Calculated properties

When tetragonal HfN4Zr2 (I-42d) is calculated with the RPA on formation and cohesion (on r2SCAN's orbitals), the cohesive energy E_coh from ACFDT-RPA is 6.98 eV per atom.
Experiment gives CoCr2O4 (Fd-3m) a bulk modulus of 209 GPa (powder, synchrotron XRD in diamond anvil cell). When spinel cobalt chromite is calculated with r2SCAN, the bulk modulus B_0 is 201 GPa.
We ran r2SCAN+rVV10 on monoclinic Bi2Hg4Rb3 (C2/m) and found that its shear modulus is 12 GPa and its tensile modulus is 30 GPa.
When 6H hexagonal perovskite Ba3Cr2MoO9 is calculated with r2SCAN, the net magnetization is 0.00 Bohr magnetons per atom.
We ran r2SCAN on Sc4SiS3 (I4/mmm) and found that its mass density is 3.42 g cm⁻³, its energy relative to the most stable decomposition products is -5 meV atom⁻¹ and its electronic density of states at the Fermi level N(E_F) is 0.37 per eV per atom.
We ran r2SCAN on tetragonal ErSiTi (P4/nmm) (remark: 4f levels left out) and found that its computed energy gap is 0.00 eV.
When Hf2InB (P63/mmc) is calculated with r2SCAN, the formation energy is -0.51 eV per atom.
When cubic Ir3Sn7 (Im-3m) is calculated with r2SCAN, the mass density is 11.16 g cm⁻³, the energy relative to the most stable decomposition products is 23 meV atom⁻¹, the atomization energy per atom is 4.67 eV per atom and the electronic density of states at the Fermi level N(E_F) is 0.09 per eV per atom.